NbWTiC3 [Amm2] by MS-B86bl -> volume 11 Å³ per atom
mercury zinc selenide Hg₃ZnSe₄ [R3m, #160], -1% (112̄0) biaxial strain by MACE-MPA-0 (machine-learned potential) -> volume 29 Å³ per atom
wurtzite AlN, -2% strain applied along the [0001] axis by DFT (PBEsol) -> volume 10 Å³ per atom; vs expt.: unstrained AlN (P63mc): volume 10.43 Å³/atom (diffraction)
PdCoO₂ delafossite, +0.8% (101̄0) biaxial strain by PET-OMat-S (machine-learned potential) -> volume 11 Å³ per atom
Ca3La2 [R-3m] by SOGGA -> volume 38 Å³ per atom
zinc selenide ZnSe [R3m, #160] by DFT (PBEsol) -> volume 22 Å³ per atom; vs expt.: ZnSe (F-43m): volume 22.76 Å³/atom (diffraction)
Hf₃SeS₅ [R3, #146] by r2SCAN+D3(BJ) -> volume 23 Å³ per atom
vanadium selenide V₂Se [P4/nmm, #129] by DFT-LDA -> volume 15 Å³ per atom